Computed values

cubic BaFeO3 in Pm-3m, +1.2% strain applied along the [111] axis | DFT-PBEsol | density of states within about 0.2 eV of the Fermi level 0.232 states/eV per atom | spin polarisation near the Fermi level -20.37 % | largest spin moment on one atom 2.844 μB | energy relative to the unstrained cell 1.402 meV/atom | uniaxial stress, positive in tension 3.382 GPa
Ta4NbC4 in I4/m | DFT-r2SCAN | density of states within about 0.2 eV of the Fermi level 0.324 states/eV per atom
Y2Cu2Se in P-6m2 | MS2 | density of states within about 0.2 eV of the Fermi level 0.558 states/eV per atom
Ti2VAu in Ama2 | DFT (LDA) | density of states within about 0.2 eV of the Fermi level 0.832 states/eV per atom
MnRh2Sb in I4/mmm | DFT-PBEsol | density of states within about 0.2 eV of the Fermi level 0.353 states/eV per atom | mean Fermi velocity 5.263 10⁵ m/s | spin polarisation near the Fermi level 12.30 % | shear modulus (Hill average) 76.28 GPa | Young's modulus (Hill average) 202.9 GPa | elastic constant C11 267.3 GPa
La2Rh4PdBi3 in P-4m2 | DFT-HSE06 | density of states within about 0.2 eV of the Fermi level 0.352 states/eV per atom
Rh3Pt2Ni in P3m1 | OFR2 (remark: not the ground state) | density of states within about 0.2 eV of the Fermi level 1.776 states/eV per atom | spin polarisation near the Fermi level -4.09 % | largest spin moment on one atom 0.846 μB
Lu4SbSe3 in I4/mmm | DFT-PBEsol | density of states within about 0.2 eV of the Fermi level 0.430 states/eV per atom | shear modulus (Hill average) 37.14 GPa | Young's modulus (Hill average) 97.26 GPa | elastic constant C11 212.6 GPa | elastic constant C12 19.95 GPa | elastic constant C13 20.04 GPa
NbIr2Co in Cmcm | DFT-PBEsol | density of states within about 0.2 eV of the Fermi level 0.543 states/eV per atom
ScTiFe2 in P4/mmm | DFT (LDA) | density of states within about 0.2 eV of the Fermi level 0.892 states/eV per atom | mean Fermi velocity 2.973 10⁵ m/s | spin polarisation near the Fermi level -32.46 % | largest spin moment on one atom 0.257 μB
Au5Al in P4/mmm, under biaxial strain of -0.8% in the (001) plane | r2SCAN+D3(BJ) | density of states within about 0.2 eV of the Fermi level 0.268 states/eV per atom
La2AgAuSn4 in Amm2 | WC | density of states within about 0.2 eV of the Fermi level 0.435 states/eV per atom
CsRb3Pb2Sb4 in Amm2 | DFT-PBEsol (remark: doubtful) | density of states within about 0.2 eV of the Fermi level 0.732 states/eV per atom
Au2CdZn in P4/mmm, initial space group Cmmm | vdW-DF3-opt2 | density of states within about 0.2 eV of the Fermi level 0.235 states/eV per atom
Pd3Co in P63/mmc, +1.5% biaxial strain in the (0001) plane, other dimensions held | DFT-r2SCAN | density of states within about 0.2 eV of the Fermi level 1.111 states/eV per atom | spin polarisation near the Fermi level -76.51 % | largest spin moment on one atom 2.299 μB; vs expt.: unstrained Pd3Co (alloy, Fm-3m): ordered moment = 2 μB (for Co, neutron diffuse scattering)
PtRu8 in I4/mmm | DFT-r2SCAN | density of states within about 0.2 eV of the Fermi level 1.030 states/eV per atom
CoPdS3 in R3c | DFT-PBEsol | density of states within about 0.2 eV of the Fermi level 0.663 states/eV per atom
Ga3AlN2As2 in Pm, +1% biaxial strain in the (001) plane | vdW-DF-cx | density of states within about 0.2 eV of the Fermi level 0.029 states/eV per atom
Pd4Sn2BiSb in F222 | DFT-PBEsol | density of states within about 0.2 eV of the Fermi level 0.459 states/eV per atom
Sc3Cu4 in I4/mmm | DFT-PBEsol | density of states within about 0.2 eV of the Fermi level 0.730 states/eV per atom | spin polarisation near the Fermi level 35.33 % | shear modulus (Hill average) 39.62 GPa | Young's modulus (Hill average) 104.0 GPa | elastic constant C11 126.0 GPa | elastic constant C12 86.61 GPa
Ag2NiAl3 in P3m1 | r2SCAN-L (remark: doubtful) | density of states within about 0.2 eV of the Fermi level 0.362 states/eV per atom
HfNb2P in Cmcm, at 15 gigapascals | BEEF-vdW | density of states within about 0.2 eV of the Fermi level 0.469 states/eV per atom
LaAg2GeSb in P4/nmm | PBEsol+SOC | density of states within about 0.2 eV of the Fermi level 0.179 states/eV per atom
InHfTi2N4 in P2/m, under +4.5% shear between [001] and [010] | DFT-r2SCAN | density of states within about 0.2 eV of the Fermi level 0.469 states/eV per atom | energy relative to the unstrained cell 10.21 meV/atom | shear stress 6.618 GPa
YCu2Sn2 in P4/nmm, under biaxial strain of -2% in the (001) plane | DFT-r2SCAN | density of states within about 0.2 eV of the Fermi level 0.322 states/eV per atom | mean in-plane stress, positive in tension -2.202 GPa
NdPd2Sn2 in I4/mmm | HLE17 (remark: doubtful: the run may have ended in a false, metastable or unconverged electronic or spin state) | density of states within about 0.2 eV of the Fermi level 1.498 states/eV per atom | spin polarisation near the Fermi level 57.65 % | largest spin moment on one atom 3.423 μB
HfPd6Sn in P4/mmm, constrained to the HfRh6Sn lattice | vdW-DF2 | density of states within about 0.2 eV of the Fermi level 0.181 states/eV per atom
HfV2SiC4 in P3m1 | DFT-r2SCAN | density of states within about 0.2 eV of the Fermi level 0.540 states/eV per atom
MgZrPt4Ga2 in Amm2 | optPBE-vdW | density of states within about 0.2 eV of the Fermi level 0.355 states/eV per atom
Ni7Cd in Fm-3m | DFT-r2SCAN | density of states within about 0.2 eV of the Fermi level 1.035 states/eV per atom | spin polarisation near the Fermi level -71.00 % | largest spin moment on one atom 0.764 μB
SnGe3Pb6 in I-4m2, under biaxial strain of +3% in the (001) plane, other dimensions fixed | BLYP | density of states within about 0.2 eV of the Fermi level 0.255 states/eV per atom
Ti2Co4IrPt in P4/mmm | r2SCAN+rVV10 | density of states within about 0.2 eV of the Fermi level 0.853 states/eV per atom